First-principles data

| formula | symmetry | method | remark | ω_max(Γ) [cm^-1] | experiment |
|---|---|---|---|---|---|
| rock-salt BaSe | Fm-3m | r2SCAN0 | without LO-TO splitting | 109 | highest zone-centre phonon = 100 cm⁻¹ (infrared reflection TO mode) |
| chalcopyrite copper indium sulfide | - | HSE06 | without LO-TO splitting | 327 | highest zone-centre phonon = 328 cm⁻¹ (infrared spectroscopy) |
| rock-salt TiN | Fm-3m | revTPSS | without LO-TO splitting | 545 | - |
| 2H-SnS2 | P-3m1 | HSE06 | without LO-TO splitting | 355 | highest zone-centre phonon = 339 cm⁻¹ (single crystal, room-temperature far-infrared reflectivity) |
| H-phase AlTi2C | - | r2SCANh | without LO-TO splitting | 660 | - |
| double perovskite cesium sodium iron chloride | - | vdW-DF3-opt2 | without LO-TO splitting | 283 | highest zone-centre phonon = 299.7 cm⁻¹ (single crystal, 110 K, polarised Raman scattering) |
| rock salt rubidium bromide | - | PBE0 | without LO-TO splitting | 80 | RbBr (Fm-3m): highest zone-centre phonon = 88 cm⁻¹ (film, far-infrared transmission) |
| cobalt triantimonide | Im-3 | PBEsol, harmonic, on the crystal relaxed again in that | without LO-TO splitting | 276 | highest zone-centre phonon = 275 cm⁻¹ (skutterudite, highest infrared-active F_u mode, far-infrared spectroscopy) |
| zinc-blende BP | F-43m | rev-vdW-DF2 | without LO-TO splitting | 801 | highest zone-centre phonon = 794 cm⁻¹ (zinc blende, 300 K, Raman scattering) |
| lithium iodide | Fm-3m | PET-OMAD, harmonic, on a structure that the potential relaxed and DFT didn't | without LO-TO splitting | 156 | LiI (Fm-3m): highest zone-centre phonon = 144 cm⁻¹ (film, far-infrared transmission) |
| zinc blende ZnTe | - | RPBE | without LO-TO splitting | 158 | highest zone-centre phonon = 177 cm⁻¹ (zinc blende, single crystal, 300 K, off-resonance Raman) |
| perovskite potassium copper fluoride | I4/mcm | LAK | without LO-TO splitting | 517 | - |